First-principles data

r²SCAN+U run on ordered Na0.5Li0.5Ag3NiPdO6 (R3) finished: calculated min. direct gap = 0.98 eV
r²SCAN+rVV10 run on boron phosphide (P63mc), temperature: 300 finished: highest principal lattice thermal conductivity (LTC) at 300 K from an r2SCAN phonon BTE calculation = 400.99 W m-1 K-1, Tr(κL)/3 of the isotopically pure material at 300 K (BTE, r2SCAN functional) = 383.55 W m-1 K-1, r2SCAN BTE 4ph share of heat-carrying phonon scattering at T = 300 K = 1.8 %, phonon mean free path at which the normalized cumulative κL reaches 0.5 (BTE with r2SCAN, T = 300 K) = 684.7 nm, aa component of the lattice thermal conductivity tensor at 300 K (BTE with r2SCAN force constants) = 400.99 W m-1 K-1, lattice thermal conductivity along the b axis at 300 K (BTE, r2SCAN) = 400.99 W m-1 K-1 [lab value: BP (F-43m): thermal conductivity = 350 W/(m K) (300 K)]